- hexagonal GeSiC₂ [P6̄m2], -1% uniaxial strain along [0001]: vdW-DF-cx volume 14.9 A^3/atom
- hexagonal TaW₂MoS₈ [P6̄m2], +1% biaxial strain in the (0001) plane: GFN1-xTB (tight binding) volume 17.4 A^3/atom
- trigonal VZrTiN₃ [P3m1]: DFT (PBEsol) volume 9.8 A^3/atom
- monoclinic indium disilicate (In₂Si₂O₇) [C2/m], +1.5% biaxial strain in the (100) plane: PBE+D3(BJ) volume 12.5 A^3/atom [measured: unstrained In2Si2O7 (C2/m): volume = 11.89 Å³/atom (300 K, diffraction)]
- tetragonal aluminum tantalate (AlTaO₄) [I4₁md]: DFT (PBE) volume 10.6 A^3/atom [measured: AlTaO4 (C2/m): volume = 11.73 Å³/atom (diffraction)]
- monoclinic RuPtNi₂Si₄ [Pm], +3% uniaxial strain along [100]: DFT (PBE) volume 13.5 A^3/atom
- orthorhombic FeAsI [Pmn2₁]: DFT (PBEsol) volume 18.7 A^3/atom
- cubic GdIr₃ [Pm3̄m]: DFT (PBEsol) volume 16.2 A^3/atom
- tetragonal Ta₂NbWRu₄ [P4mm], at 4 GPa: DFT (PBEsol) volume 15.1 A^3/atom
- zincblende scandium nitride: WC volume 14.3 A^3/atom [measured: ScN (Fm-3m): volume = 10.94 Å³/atom (diffraction)]
- rhombohedral Hf₂Ti₃N₅ [R3̄m], +1% uniaxial strain along [0001]: PET-OMAD-S (machine-learned potential) volume 10.2 A^3/atom
- rocksalt mercury sulfide [Fm3̄m]: revPBE volume 21.5 A^3/atom [measured: HgS (F-43m): volume = 25.05 Å³/atom (diffraction)]
- CdZn3Te4 [Pm]: DFT (PBEsol) volume 29.2 A^3/atom
- cubic Ba₂SnTiO₆ [Fm3̄m]: SevenNet-l3i5 (machine-learned potential) volume 13.9 A^3/atom
- orthorhombic tantalum pentoxide (Ta₂O₅) [Cmmm], +4.5% uniaxial strain along [001]: DFT-LDA volume 13.9 A^3/atom [measured: unstrained Ta2O5 (Pmmm): volume = 12.73 Å³/atom (diffraction)]
- τ-Ni₂₁B₆Sb₂: DFT (PBE) volume 10.2 A^3/atom [measured: volume = 10.22 Å³/atom (diffraction)]
- cubic Ca₃Ga [Fm3̄m], at 6 GPa: DFT-LDA volume 23.9 A^3/atom
- rhombohedral Bi₂PbHfO₆ [R3̄], at 3 GPa: r²SCAN+SOC volume 15.8 A^3/atom
- wolframite nickel tungstate, -3% biaxial strain in the (100) plane: DFT (PBEsol) volume 10.2 A^3/atom [measured: unstrained NiWO4 (P2/c): volume = 10.65 Å³/atom (diffraction)]
- orthorhombic CdHgSTe [Pmm2], +2% biaxial strain in the (001) plane: DFT (PBE) volume 31.7 A^3/atom
- tetragonal Si₃C₂Ge [I4̄m2]: PET-MAD-S 1.6 (machine-learned potential) volume 13.1 A^3/atom
- Ga5PAs4 [R3m]: DFT (PBE) volume 23.2 A^3/atom
- trigonal AuNiSn₂ [P3̄1m]: DFT (PBEsol) volume 19.5 A^3/atom
- tellurium-I: PBE+D3 volume 33.4 A^3/atom [measured: volume = 33.99 Å³/atom (diffraction)]
- orthorhombic Ru₃Pt [Pmm2], +1.6% uniaxial strain along [010]: DFT (PBEsol) volume 13.8 A^3/atom
- rhombohedral Cd₇S₅Se₂ [R3m], +2% uniaxial strain along [1-100]: Stillinger-Weber (force field) volume 25.9 A^3/atom
- trigonal Bi₂Se [P3̄m1], +2.4% biaxial strain in the (10-10) plane: r2SCAN meta-GGA volume 32.4 A^3/atom
- hexagonal boron phosphide (BP) [P6̄m2]: rev-vdW-DF2 volume 16.0 A^3/atom [measured: BP (F-43m): volume = 11.68 Å³/atom (diffraction)]
- orthorhombic Hf₂ZrMoSi₄ [Pmmm]: PET-OMAD-S (machine-learned potential) volume 16.5 A^3/atom
- orthorhombic ZrTi₄N₅ [Immm], +2% biaxial strain in the (001) plane: PET-OMAD-S (machine-learned potential) volume 10.1 A^3/atom
- fluorite-type strontium chloride, +2% biaxial strain in the (001) plane: DFT (PBE) volume 30.0 A^3/atom [measured: unstrained SrCl2 (Fm-3m): volume = 28.23 Å³/atom (diffraction)]
- rhombohedral IrCo [R3̄m]: DFT (PBE) volume 12.9 A^3/atom